Simulation summary

lanthanum tin oxide (La6Sn3O2) (I4/mmm); hybrid DFT (HSE06); calculated band gap: 0.00 eV
Cd4Cu intermetallic (I4/mmm), constrained to the Au4Cu lattice; hybrid DFT (HSE06); calculated band gap: 0.00 eV
MgCd2S2Se (Imm2); r2SCAN+D3(BJ); calculated band gap: 1.91 eV
YFeB (P4/nmm); DFT-PBEsol (remark: doubtful: it relaxed to a cell whose proportions differ from the given one's by over 8%); calculated band gap: 0.00 eV
orthorhombic platinum monosilicide, strained +6.75% in shear between [010] and [100]; hybrid DFT (HSE06); calculated band gap: 0.00 eV [expt.: unstrained PtSi (B31, Pnma): band gap = 0 eV (a metal, no gap)]
InBPSb (R3m); PBEsol+D3; calculated band gap: 0.47 eV
Ca3PI3 (Pm), constrained to the Cd3PI3 lattice; B1WC; calculated band gap: 1.97 eV
3C-carborundum (F-43m); CAM-B3LYP; calculated band gap: 5.48 eV [expt.: band gap = 2.39 eV (3C)]
Ga4NP2Sb (P3m1), uniaxial strain ∥ [1-100]: +2%; hybrid DFT (HSE06); calculated band gap: 0.00 eV
Rb4SeTe (R-3m), -2.4% isotropic strain within the (11-20) plane; DD-RSH-CAM; calculated band gap: 3.78 eV
NaCaAt3 (P63/mmc), at 1 GPa; HSEsol; calculated band gap: 2.33 eV
Cd4MgSeTe4 (R3m); DFT (r2SCAN); calculated band gap: 1.03 eV
rubidium barium thorium telluride (Rb2BaThTe4) (P2/m); TASK; calculated band gap: 2.64 eV
Ge5C (P21); HSE12s+SOC; calculated band gap: 0.00 eV
calcium platinum nitride (CaPtN) (P42/mmc), +4.5% isotropic strain within the (110) plane; r2SCAN+SOC; calculated band gap: 0.00 eV
LaAg2Al2 intermetallic (I4/mmm), uniaxial strain ∥ [110]: +2%; hybrid DFT (HSE06); calculated band gap: 0.00 eV
vanadium molybdenum nitride (VMoN) (P31m), constrained to the TiMoN lattice; hybrid DFT (HSE06); calculated band gap: 0.00 eV
MgTiRuIr intermetallic (F-43m), +2% isotropic strain within the (111) plane; DFT (r2SCAN); calculated band gap: 0.00 eV
Ta2Al (P-62m); hybrid DFT (HSE06); calculated band gap: 0.00 eV [expt.: Ta2Al (P42/mnm): band gap = 0 eV (metallic, no gap)]
YScAg2 intermetallic (P4/mmm), constrained to the YScCu2 lattice; DFT-PBEsol; calculated band gap: 0.00 eV
GaAl3As3Bi (R3m); DD-PBE0; calculated band gap: 0.70 eV
MgSO4 (Cmcm); hybrid DFT (HSE06); calculated band gap: 7.71 eV
V4SiSnC2 (P-6m2); DFT-PBEsol; calculated band gap: 0.00 eV
Al7P2As3Sb2 (R3m), +1.5% isotropic strain within the (10-10) plane; hybrid DFT (HSE06); calculated band gap: 0.78 eV
Nowotny–Juza lithium zinc arsenide, 6 GPa; B1WC; calculated band gap: 1.64 eV [expt.: LiZnAs (F-43m) at ambient pressure: band gap = 1.51 eV (300 K, optical absorption edge)]
cadmium diarsenide (P-3m1); DFT (LDA); calculated band gap: 0.00 eV [expt.: CdAs2 (I4122): band gap = 1.0 eV (approximate value, crystalline)]
Sn2Ge5Si (P3m1), uniaxial strain ∥ [0001]: +1.5%; HISS; calculated band gap: 0.00 eV
Sc3AuGa2AlGe2 (Amm2); hybrid DFT (HSE06); calculated band gap: 0.00 eV
Hf2WAu intermetallic (P4/mmm); TPSS; calculated band gap: 0.00 eV
Cs2Au6Se3S (Cm); optPBE-vdW; calculated band gap: 2.14 eV
calcium nitride (CaN6) (Fddd); hybrid DFT (HSE06); calculated band gap: 4.78 eV
SrCaPdGa intermetallic (Amm2); DFT (r2SCAN); calculated band gap: 0.00 eV